Computed values

1. hexagonal YRhIn (P-62m), (10-10) surface plane, 12.8 Å thick film: r2SCAN γ_surf 1.35 J m-2
2. triclinic TiAlV₂C₄ (P-1): LDA density of states within about 0.4 eV of the Fermi energy 0.339 states/eV per atom
3. tetragonal AuTlS₂ (P4/mbm), (100) surface plane, 3.7 Å thick film: PBEsol electron affinity χ 4.76 eV
4. trigonal CaMnF₆ (P312), Mnᵢ× defect, 24 atoms per supercell: BEEF-vdW M_tot per cell 16 μ_B, maximum site-projected spin moment 4.287 μ_B
5. SrNiSi2 (R-3m), In substituting for Si, 1 in 16: HSE06 density of states within about 0.4 eV of the Fermi energy 0.271 states/eV per atom
6. hexagonal FrMnBr₃ (P6₃/mmc): MS1 (remark: not the ground state) net magnetic moment μ 1.00 μB per atom
7. HfTaSi (P4/nmm): rev-vdW-DF2 density of states within about 0.2 eV of the Fermi energy 0.408 states/eV per atom
8. HfSn₂S₃Se₃, Sn(S)× defect (next to 3 Sn) in a sheet, 27 atoms per supercell: HSE06 theoretical largest gap near E_F 0.808 eV, theoretical ε(lowest unoccupied) − ε(highest occupied) 0.808 eV
9. triclinic Ag₃AuHg₄S₄ (P-1): PBEsol (remark: doubtful: it relaxed to a cell whose proportions differ from the given one's by over 8%) volume 22.9 Å³ per atom
10. cubic MnAu₂Zn (Fm-3m), (110) surface plane, 4.4 Å thick film: optPBE-vdW net magnetic moment μ 1.11 μB per atom
11. cubic NbRuNiAl (F-43m), (110) surface plane, 8.6 Å thick film: SG4 E_vac − E_F 4.36 eV
12. orthorhombic TaV₂Si₆ (C222): PET-OMAD-S (machine-learned potential) incompressibility 177 GPa
13. tetragonal Ta₄Nb₄Mo (I4/mmm): PET-OMAD-S (machine-learned potential) incompressibility 168 GPa
14. orthorhombic Zr₃Co (Cmcm): HSE12s volume 20.0 Å³ per atom [measured: volume 19.83 Å³/atom (diffraction)]
15. zircon-type LuVO4 (I41/amd), In substituting for V, 1 in 6: SOGGA11 (remark: doubtful: the moment doesn't fit the electron count, so bands are partly filled on this k-mesh) M_tot per cell 0.667 μ_B, maximum site-projected spin moment 0.094 μ_B
16. orthorhombic ordered TiTa₀.₅Nb₀.₅C₂ (Pmmm), Ta(Ti)× defect, 32 atoms per supercell: r2SCAN mean outward displacement of first-shell atoms from the defect site 0.011 angstrom, largest displacement of a host atom 0.017 angstrom